Computed values

Compound	Symmetry	Case	Method	Remark	Result	measured
TiSi3C4	Pmm2	neutral Si vacancy (site 2 of 2), 32-atom cell, from the pure elements	MACE-MPA-0 (machine-learned potential)	-	E_f 5.85 eV	-
Co₉Cu	No. 38	(010) surface plane, 6.3-Å-thick slab	EAM (force field)	-	surface energy per unit area 2.31 J/m^2	-
rutile vanadium(IV) oxide	No. 136	-	PBE	-	mean atomic volume 10.0 Å3/atom	volume 9.77 Å³/atom (diffraction)
cobalt monoselenide (CoSe)	No. 129	isolated sheet, 4 monolayers	PBE+D3(BJ)	-	WF 4.25 eV	-
L12 PtAu₃	-	(111) surface plane, 9.3-Å-thick slab	PBE	-	WF 5.28 eV	-
dinickel boride (Ni₂B)	No. 140	V_Ni⁰ defect, supercell of 24 atoms	r²SCAN	-	mean density of states in a window of roughly ±0.4 eV centred on EF 0.610 states/eV per atom	-
CrB-type calcium monosilicide	No. 63	(001) surface plane, 11.7-Å-thick slab	revPBE	doubtful: it includes the strain energy of another functional's geometry	surface energy per unit area 0.64 J/m^2	-
MgCd₂ZnSe₄	No. 1	-	LDA	-	theoretical maximum gap around the Fermi energy 0.807 eV; theoretical electronic gap between occupied and empty levels 0.807 eV	-
Ga₄Al₂P₃As₃	No. 156	Al_P⁰ defect (site 3 of 3), supercell of 36 atoms	HSE06	doubtful: the moment doesn't fit the electron count, so bands are partly filled on this k-mesh	theoretical maximum gap around the Fermi energy 0.870 eV; theoretical electronic gap between occupied and empty levels 0.000 eV; net magnetic moment of the simulation cell (spin only) 1 Bohr magnetons; largest single-site spin moment (m_max) 0.084 Bohr magnetons	-
InAl₄Sb₅	No. 8	V_Al⁰ defect (site 1 of 4), supercell of 30 atoms	PBE+D3(BJ)	doubtful	net magnetic moment of the simulation cell (spin only) 1 Bohr magnetons	-
NiCuAl	No. 156	-	PET-OMat-S (machine-learned potential)	-	formation energy per atom -0.15 eV/atom	-
FeCo₅	No. 187	-	PBEsol	-	largest single-site spin moment (m_max) 2.285 Bohr magnetons	-